Calculated properties

NiSnO3 in R-3, -2.25% uniaxial strain along [11-20], other dimensions held by GGA-PBEsol → maximum spin magnetic moment on a single atom 1.563 μ_B, strain energy E$_s$ 5.401 meV atom⁻¹, applied uniaxial stress (σ > 0 for tension) -7.077 GPa
WV$_2$S$_5$Te in Cm, with the lattice vectors of WMo$_2$S$_5$Te by rVV10 → mean density of states in a window of roughly ±0.2 eV centred on E$_F$ 0.543 states/eV per atom, spin polarization near the Fermi level 8.36 %, maximum spin magnetic moment on a single atom 0.624 μ_B
La$_3$CuO$_6$ in P2/m by r2SCAN meta-GGA → formation enthalpy -2.97 eV atom⁻¹
Ca2MgRu2 in Immm by HSE06 hybrid DFT → min. optical phonon freq. at Γ (imag. as negative) 91.23 1/cm
Ba$_2$GaTaO$_6$ in Fm-3m by GGA-PBEsol (remark: doubtful) → effective mass of electrons 1.14 m_0
SrMg$_2$TeO$_6$ in R-3, P = 5 GPa by G0W0+BSE → lowest direct exciton binding energy 1.337 eV, first bright exciton energy E$_X$ 6.180 eV, refractive index at λ = 589 nm from the Bethe–Salpeter equation 1.798
TaRhCu2 in I4/mmm by SCAN → mean atomic volume 13.4 A^3/atom
V$_3$Mo$_2$ in R-3m, under uniaxial strain of -1.5% in the [0001] direction by HSE06 hybrid DFT → min. optical phonon freq. at Γ (imag. as negative) 209.4 1/cm
NiAu$_3$ in P4/mmm, -1.5% isotropic strain within the (001) plane by r2SCAN+rVV10 → mean density of states in a window of roughly ±0.2 eV centred on E$_F$ 0.549 states/eV per atom, mean Fermi velocity ⟨v$_F$⟩ 5.509 10⁵ m/s, strain energy E$_s$ 1.579 meV atom⁻¹, mean in-plane stress σ$_∥$ (positive = tensile) -0.989 GPa
wurtzite aluminum monophosphide in P6$_3$mc by PET-OMat-S (machine-learned potential) → direction-averaged lattice contribution to the thermal conductivity at 300 K 80.44 W/(m K), κ$_{lat}$ ⊥ c at 300 K 82.73 W/(m K), κ$_L$ along the c axis at 300 K 75.86 W/(m K), κ$_l$,avg (300 K, no isotope scattering) 80.44 W/(m K) [measured: AlP (cubic, F-43m): thermal conductivity = 92 W/(m K); AlP (zincblende, F-43m): thermal conductivity = 90 W/(m K) (298 K)]
Ge3SiO8 in C2/m by GGA-PBEsol (remark: without LO-TO splitting) → highest-frequency Γ mode without LO–TO splitting 844 1/cm
CuAgZnSiS$_4$ in I-4 by HSE06 hybrid DFT → theoretical E$_g$ 2.41 eV
MgFePt$_2$ in P4/mmm, +0.5% isotropic strain within the (001) plane by revTPSS → total magnetic moment per atom 0.90 μ_B/atom
BeSe (beryllium selenide) in P4$_2$/mnm by GGA-PBEsol (remark: without LO-TO splitting) → highest-frequency Γ mode without LO–TO splitting 569 1/cm [measured: BeSe (F-43m): highest zone-centre phonon = 501 cm⁻¹ (film, Raman scattering)]
AgAlO$_2$ (silver aluminium oxide) in P6$_3$/mmc, +0.75% isotropic strain within the (11-20) plane by GGA-PBEsol → static k value 10.8
Cs$_2$H$_2$FI$_3$ in Fmm2 by r2SCAN meta-GGA (remark: without LO-TO splitting) → highest-frequency Γ mode without LO–TO splitting 3276 1/cm